## (001)-oriented bcc Fe surface (Im-3m), 4.3 Å slab
PBE results
work function: 3.82 eV
measured: work function = 4.4 eV ((001) face, approximate value)

## (11-20)-oriented InPbTe2 surface (R-3m), 4.5 Å slab
PBE results
work function: 4.26 eV

## (11-20)-oriented BeTiB surface (P-6m2), 8.2 Å slab
PBEsol results
work function: 4.35 eV

## (001)-oriented Li2Pt3B surface (P4_332), 10.1 Å slab
PBEsol results
work function: 4.39 eV

## TiSi2, (001) film, about 8 Å thick, with V for the outermost Ti
PBE results
work function: 4.14 eV

## (110)-oriented bcc In surface, 10.5 Å slab
LDA results
work function: 3.83 eV
measured: In (I4/mmm): work function = 4.12 eV

## (001)-oriented Pd surface (Fm-3m), 9.7 Å slab
PBE results
work function: 4.93 eV
measured: Pd (fcc, Fm-3m): work function = 5.12 eV

## (110)-oriented B1 HfC surface, 6.5 Å slab
PBEsol results
work function: 3.32 eV
measured: HfC (Fm-3m): work function = 3.4 eV

## WSSe (R3m), sheet, 4-layer
PBE+D3(BJ) results
remark: doubtful
work function: 3.27 eV

## (110)-oriented Ru2FeSn surface (Fm-3m), 8.7 Å slab
PBEsol results
work function: 4.67 eV

## (11-20)-oriented AuCuSn2 surface (P312), 11.0 Å slab
LDA results
work function: 4.55 eV

## (0001)-oriented dhcp La surface, 9.1 Å slab
AM05 results
work function: 2.26 eV
measured: La (P63/mmc): work function = 3.3 eV (value at 0 K)

## (110)-oriented NiRu surface (P4/mmm), 5.4 Å slab
r2SCAN+rVV10 results
work function: 4.87 eV

## TlGaSeTe (R3m), sheet, 3 layers
rev-vdW-DF2 results
remark: doubtful
work function: 4.26 eV

## ScGe2SbS5 (P3m1), sheet, 2-layer
rVV10 results
remark: doubtful
work function: 6.68 eV

## Al2Cu, (100) film, about 9 Å thick, with Ir for the outermost Al
r2SCAN results
work function: 4.96 eV

## AuSn, (10-10) film, around 8 Å in thickness
PBE results
work function: 4.18 eV

## NbP (I41md), (110) surface, 10.6 Å film
PBEsol results
work function: 3.95 eV

## (10-10)-oriented MoN surface (P6_3/mmc), 4.9 Å slab
PBEsol results
work function: 4.56 eV
measured: MoN (phase not stated): work function = 5.33 eV (capacitor top electrode material)

## (001)-oriented NbIrSi surface (Pnma), 10.9 Å slab
PW91 results
work function: 4.32 eV

## (100)-oriented RuNiGe2 surface (Pmn2_1), 9.4 Å slab
LDA results
work function: 4.85 eV

## (11-20)-oriented hexagonal close-packed Re surface, 8.3 Å slab
PBEsol results
work function: 4.01 eV
measured: work function = 5.08 eV (single crystal, (11-20) face, clean surface, field emission)

## (010)-oriented TaMo5 surface (Cmmm), 20.2 Å slab
PBE results
work function: 4.49 eV

## LiFe2ZnAs2 (Pmma), (110) surface, 3.8 Å film
PBEsol results
remark: doubtful
work function: 4.39 eV